Simulation summary

| Crystal | Space group | Functional | Average volume per atom [Å3/atom] | observed |
|---|---|---|---|---|
| NaInSn3 | P2/m | r²SCAN | 32.7 | - |
| CeSi | P4/mmm | r²SCAN | 22.9 | CeSi (Pnma): volume 24.42 Å³/atom (diffraction) |